Computed values

YMgAsO (P4/nmm, no. 129) by PBEsol (remark: doubtful) => average electron effective mass 0.32 mₑ
GaAl₂Bi₃ (P3m1, no. 156), with the lattice vectors of GaAl₂Sb₃ by PBEsol => bulk modulus B0 64 GPa
KNdO₂ (R3̄m, no. 166) by PBEsol+SOC => calculated band gap 0.00 eV
AgBiSiSe₄ (P1, no. 1) by PBEsol => average electron effective mass 0.55 mₑ
FeAlO₄ (P2₁/c, no. 14), with the lattice vectors of RuAlO₄ by HSE06 => total magnetic moment per atom 0.51 μ_B/atom
Ga₃AlP₂SbAs (P1, no. 1), under 1 GPa pressure by HSE06 => atomic volume 22.6 Å³/atom
XA-type Fe₂CoSi, under biaxial strain of +3% in the (001) plane by HSE12s (remark: doubtful: the run may have ended in a false, metastable or unconverged electronic or spin state) => total magnetic moment per atom 1.88 μ_B/atom; vs experimental value: unstrained Fe2CoSi (inverse Heusler Xa (Hg2CuTi type), F-43m): saturation moment per atom = 1.248 μB
CsLiZrF₆ (P312, no. 149), under biaxial strain of +1.5% in the (0001) plane by vdW-DF-cx => calculated lowest direct bandgap 6.955 eV
GaSbO4 (Pnc2) by PBEsol (remark: doubtful) => low-frequency dielectric constant 13.7
Mn₅Pt₂PdNi₂ (P4/mmm, no. 123) by PBEsol => total magnetic moment per atom 2.14 μ_B/atom
Zr₃Ir₂Cu (Cmmm, no. 65), uniaxial strain ε = -3% along [001] by WC => DOS within ~0.2 eV of EF 0.719 states/eV per atom
Sr₂AgO₂I (R3̄m, no. 166), with the lattice vectors of Sr₂AgO₂Br by HSE06+BSE => exciton binding energy (lowest direct state) 0.789 eV, energy of the lowest optically active exciton 3.122 eV, onset of the high-absorption region (α ≥ 10/μm) 3.326 eV, reflectivity at 589 nm 15.72 %, refractive index at 589 nm 2.314
CoCu₂Ti₄ (R3̄m, no. 166) by HSE06 => calculated band gap 0.00 eV
PtCu3 (Pmm2), -3% uniaxial strain along [010], other dimensions held by PBEsol (remark: doubtful) => refractive index at 193 nm 1.287
Nb2Ti2BiSb (I4mm) by PBEsol => formation energy -0.12 eV/atom
Sn₃Be₂Se₄Te (R3m, no. 160) by PBEsol => formation energy -0.33 eV/atom
Cs₂NaVI₆ (P3̄m1, no. 164), strained +1.5% in shear between [11̄00] and [0001] by MS0 => total magnetic moment per atom 0.20 μ_B/atom
Li2SnF6 (R3), on the lattice of Li2PbF6 by HSE06 => calculated lowest direct bandgap 7.852 eV
CdSiAs2 (Pmn21) by PET-OMat-S (machine-learned potential) => atomic volume 25.3 Å³/atom
RhPdP (P4/nmm, no. 129), with the lattice vectors of RhPdAs by PBEsol => DOS within ~0.2 eV of EF 0.174 states/eV per atom, Hill-averaged shear modulus GH 39.57 GPa, Young's modulus (Voigt–Reuss–Hill average) 106.5 GPa, C11 181.2 GPa, C12 104.6 GPa, C13 56.79 GPa
Sr6SnSiNF (F-43m) by HSE06 => calculated lowest direct bandgap 0.377 eV, mh* (harmonic average over directions) 0.085 mₑ, Hill-averaged shear modulus GH 34.22 GPa, Young's modulus (Voigt–Reuss–Hill average) 80.42 GPa, C11 86.79 GPa, C12 18.45 GPa
Mo5Ni (C2/m) by MACE-MPA-0 (machine-learned potential) => lowest zone-center optical phonon frequency (negative if imaginary) -68.80 cm-1
BaVCoP₂ (I4̄m2, no. 119) by PBEsol => DOS within ~0.2 eV of EF 0.878 states/eV per atom, near-EF spin polarization 31.74 %, largest single-site spin moment (m_max) 0.403 Bohr magnetons, MAE per atom (> 0 for easy axis) -0.001 meV per atom, magnetocrystalline anisotropy energy density (positive for an easy axis) -0.010 MJ/m³, orbital magnetic moment μL of the most magnetic species 0.002 Bohr magnetons
Sr₂YFe₃O₉ (P3̄m1, no. 164) by r2SCAN => crystal density 5.723 g/cm3, nearest-neighbor distance averaged over all atoms 2.059 Å, lattice parameter a 5.410 Å, c 6.589 Å, average nearest-neighbor distance at the 12-coordinate Y site 2.658 Å
Li₂CrBr₅ (Cm, no. 8) by PBEsol+DMFT => largest local d moment surviving at long times in the paramagnet 3.138 Bohr magnetons, maximum instantaneous local moment of a d shell 3.313 Bohr magnetons
BaSrSTe (R3m) by PET-MAD-S 1.6+D3(BJ) (machine-learned potential) => formation energy -2.32 eV/atom
C7H6N2S8 (C2) by r2SCAN (remark: doubtful: a missing or small moment may come from starting with too little spin, or none) => DOS within ~0.4 eV of EF 0.119 states/eV per atom
InGa3Se4 (R3m), on the lattice of InGa3S4 by r2SCAN+D3(BJ) => mh* (harmonic average over directions) 0.315 mₑ
PdSiSe₃ (C2/m, no. 12), uniaxial strain ε = -2% along [100] by rev-vdW-DF2 => calculated lowest direct bandgap 1.001 eV
Sn₅SiC₄ (R3m, no. 160), under 2 GPa pressure by r2SCAN+rVV10 => change in cell volume -2.357 %
MgYRh₂Sn₂ (P3̄m1, no. 164) by r2SCAN => C33 123.2 GPa, C44 47.83 GPa, Poisson's ratio (Hill) 0.304, longitudinal acoustic velocity (polycrystalline average) 4.515 km s⁻¹, speed of sound (shear waves, polycrystal) 2.398 km s⁻¹, ΘD (elastic) 293.6 K
HfPt7 (Fm-3m) by LDA => DOS within ~0.2 eV of EF 0.971 states/eV per atom